Fe₂CoPt₃Ni₂ (Cmmm, orthorhombic); SevenNet-0 (machine-learned potential); mean atomic volume 12.9 Å^3/atom
In₂AlAsSb₂ (Cm, monoclinic); SevenNet-0 (machine-learned potential); mean atomic volume 31.9 Å^3/atom
Mg₃Mn₄O₇ (Immm, orthorhombic), biaxial ε∥ = -2.4%, (100) plane; revTPSS; mean atomic volume 10.0 Å^3/atom
TiMoN (F222, orthorhombic); SevenNet-l3i5 (machine-learned potential); mean atomic volume 12.2 Å^3/atom
PdPtSe₂ (C2/m, monoclinic); PBE+D3(BJ); mean atomic volume 19.1 Å^3/atom
TiNiCuAl (P4mm, tetragonal), biaxial ε∥ = -1.2%, (001) plane; EAM (force field) (remark: doubtful: it relaxed to a cell whose proportions differ from the given one's by over 8%); mean atomic volume 14.4 Å^3/atom
Au₂Nb₃S₆Te (P6̄2m, hexagonal); LDA; mean atomic volume 18.3 Å^3/atom
BiSb₃Se₂Te₄ (Pm, monoclinic); PET-OMat-S+D3(BJ) (machine-learned potential); mean atomic volume 30.6 Å^3/atom
InAlO3 (R32), +1% biaxial strain in the (0001) plane; MACE-MPA-0 (machine-learned potential); mean atomic volume 11.0 Å^3/atom
Ba₂HgB₂O₆ (R3̄m, rhombohedral), P = 8 GPa; GGA-PBE; mean atomic volume 13.3 Å^3/atom
Ti₄Al₂CN (P3̄m1, trigonal), biaxial ε∥ = +0.75%, (0001) plane; PET-OMat-S (machine-learned potential); mean atomic volume 13.8 Å^3/atom
CsCdClI₂ (Pmmm, orthorhombic), biaxial ε∥ = +0.5%, (010) plane; PET-MAD-S 1.6 (machine-learned potential); mean atomic volume 37.6 Å^3/atom
TiO2 (Fd-3m), -2.4% uniaxial strain along [001]; Buckingham (force field); mean atomic volume 25.4 Å^3/atom [measured: unstrained TiO2 (P42/mnm): volume 10.38 Å³/atom (diffraction)]
ScAl₂N₃ (Cm, monoclinic), uniaxial strain ε = +2.4% along [100]; SevenNet-0 (machine-learned potential); mean atomic volume 12.0 Å^3/atom
ordered W₀.₅Mo₀.₅O₃ (P4/mmm, tetragonal), P = 15 GPa; GGA-PBEsol; mean atomic volume 12.9 Å^3/atom
PtNi3Al4 (P4/mmm), -1% biaxial strain in the (100) plane; PET-OMat-S (machine-learned potential); mean atomic volume 12.7 Å^3/atom
ScBN2 (C2/m); SevenNet-l3i5 (machine-learned potential); mean atomic volume 9.3 Å^3/atom
ordered Cd₀.₂Hg₀.₈Se (I4̄m2, tetragonal); r2SCAN+rVV10; mean atomic volume 29.1 Å^3/atom
Zn₃InAlO₆ (R3m, rhombohedral); SevenNet-0 (machine-learned potential); mean atomic volume 12.4 Å^3/atom
Cd5HgSTe5 (Cm); GGA-PBE; mean atomic volume 35.0 Å^3/atom
Zn₄VN₄ (P4̄3m, cubic); MACE-MPA-0 (machine-learned potential); mean atomic volume 11.9 Å^3/atom
CaSnF6 (R-3); revPBE; mean atomic volume 17.6 Å^3/atom
Nb4AsP3 (Pmm2); GGA-PBE; mean atomic volume 16.5 Å^3/atom
alpha-arsenic, uniaxial strain ε = -1.2% along [11̄00]; PBE+D3(BJ); mean atomic volume 20.8 Å^3/atom [measured: unstrained As (R-3m): volume 21.30 Å³/atom (4 K, diffraction)]